orthorhombic LiC in Immm, no. 71 (+2% biaxial strain in the (010) plane) was studied in DFT (PBEsol), where its longest distance from C to its first shell of neighbours equals 1.259 Å and its strain normal to the (010) plane equals -0.272 %. Within DFT (PBEsol), KSr2AsCl2 in P-6m2 is found to have a formation energy of -1.69 eV per atom. beta-molybdenum disilicide in P6422, no. 181 was studied in PET-OMat-S+D3(BJ) (machine-learned potential), where its volume equals 13.1 Å³ per atom. Measurements on MoSi2 (I4/mmm) find a volume of 13.42 Å³/atom (diffraction). orthorhombic Pd4Ge2Si3 in Amm2, no. 38 was studied in r2SCAN meta-GGA, where its volume equals 15.8 Å³ per atom. Within DFT (PBE), GaAlP2 in Pmc21 (+3.38% shear strain between [010] and [001]) is found to have a hole mass (harmonic mean over directions) of 0.347 m_e, an energy relative to the unstrained cell of 2.931 meV/atom and a shear stress of 1.331 GPa. orthorhombic BaMnPbBi in Imm2, no. 44 (+3.6% uniaxial strain along [001]) was studied in PET-OMat-S (machine-learned potential) (remark: doubtful: it relaxed to a cell whose proportions differ from the given one's by over 8%), where its volume equals 33.8 Å³ per atom. trigonal Y2PTe2Se in P-3m1, no. 164 (on the lattice of Y2PTe2S) was studied in DFT (PBE), where its density of states within about 0.2 eV of the Fermi level equals 1.074 states/eV per atom. Within DFT (PBEsol), tetragonal CSi5N8 in I-4, no. 82 is found to have a density of 3.513 g/cm³, a mean distance to the nearest neighbour of 1.646 Å, a lattice constant a of 6.370 Å, a lattice constant c of 6.162 Å and a mean distance from the C site to its 4 nearest neighbours of 1.531 Å. Within MS2, rhombohedral ordered In0.875Ga0.125As0.125Sb0.875 in R3m, no. 160 is found to have a calculated band gap of 0.00 eV. monoclinic Li5NbO5 in C2/m, no. 12 was studied in r2SCAN meta-GGA (remark: doubtful), where its electron effective mass equals 1.01 electron masses. hexagonal Y2Ni12As7 in P-6, no. 174 (+2% biaxial strain in the (0001) plane, other dimensions held) was studied in PET-OMat-S (machine-learned potential), where its energy relative to the unstrained cell equals 10.90 meV/atom and its mean in-plane stress, positive in tension equals 6.015 GPa. trigonal ordered MoS1.25Se0.25Te0.5 in P3m1, no. 156 was studied in PBE+D3(BJ), where its volume equals 19.0 Å³ per atom.